{"formula": "Ba2LaNbO6", "sg": "C2/m", "case": "-3.6% biaxial (001) strain at constant perpendicular cell length", "xc": "PBEsol", "lowest zone-centre optic mode frequency (negative when imaginary) [cm^-1]": 93.26}
{"formula": "TaWMo2S8", "sg": "Pmm2", "case": "uniaxial strain ε = +2.4% along [100]", "xc": "PBE", "density of states within about 0.4 eV of the Fermi energy [states/eV per atom]": 0.215}
{"formula": "TiAlN2", "sg": "P3m1", "xc": "PBE", "remark": "doubtful: it includes the strain energy of another functional's geometry", "ΔE_f [eV per atom]": -1.24}
{"formula": "Hf3Ru3As2P", "sg": "P-6", "case": "-3% biaxial strain parallel to (11-20)", "xc": "PBEsol", "V/N [Å³/atom]": 15.0}
{"formula": "InGa4Sb5", "sg": "Imm2", "xc": "SevenNet-l3i5 (machine-learned potential)", "V/N [Å³/atom]": 30.9}
{"formula": "VNCl", "sg": "Cmmm", "case": "at p = 4 GPa", "xc": "r2SCAN+D3(BJ)-ATM", "magnetization M [μB per atom]": 0.23}
{"formula": "Ba2SnPbO6", "sg": "P4/mmm", "xc": "SevenNet-0 (machine-learned potential)", "lowest zone-centre optic mode frequency (negative when imaginary) [cm^-1]": 71.91}
{"formula": "SnSi3", "sg": "P-4m2", "case": "uniaxial strain ε = +2.25% along [110]", "xc": "PBE", "V/N [Å³/atom]": 24.1}
{"formula": "CdHgZr2S6", "sg": "R32", "case": "+1.6% biaxial strain parallel to (0001)", "xc": "PBEsol", "remark": "doubtful", "harmonic mean of the directional hole effective masses [m_0]": 0.376}
{"formula": "Sn3N4", "sg": "I-43d", "xc": "PET-OMAD-S+D3(BJ) (machine-learned potential)", "lowest zone-centre optic mode frequency (negative when imaginary) [cm^-1]": 68.73}
{"formula": "CsReN2F2", "sg": "C2/c", "case": "uniaxial strain ε = +2% along [100]", "xc": "PBEsol", "V/N [Å³/atom]": 18.9}
{"formula": "Hf4TiCN4", "sg": "R3m", "xc": "MACE-MPA-0 (machine-learned potential)", "C44 [GPa]": 158.5, "Hill-averaged Poisson ratio": 0.262, "longitudinal sound speed in the polycrystalline material [km s⁻¹]": 6.281, "transverse sound velocity v_t of the polycrystalline aggregate [km s⁻¹]": 3.566, "θ_D^el [K]": 524.2, "lab value": "Hf4TiCN4 (alloy, Fm-3m): Poisson's ratio = 0.25 (sound velocity)"}